First-principles data

| compound | space group | theory | mean lattice thermal conductivity at 300 K [W/(m K)] | lattice thermal conductivity across the c axis at 300 K [W/(m K)] | lattice thermal conductivity along the c axis at 300 K [W/(m K)] | mean lattice thermal conductivity at 300 K with a single isotope of each element [W/(m K)] | experiment |
|---|---|---|---|---|---|---|---|
| platinum disulphide | P6₃mc | PET-MAD-S 1.6+D3(BJ) (machine-learned potential) | 130.1 | 192.3 | 5.655 | 139.2 | PtS2 (P-3m1): thermal conductivity 85.6 W/(m K) (film, 4 nm, in the basal plane, 295 K, optothermal Raman) |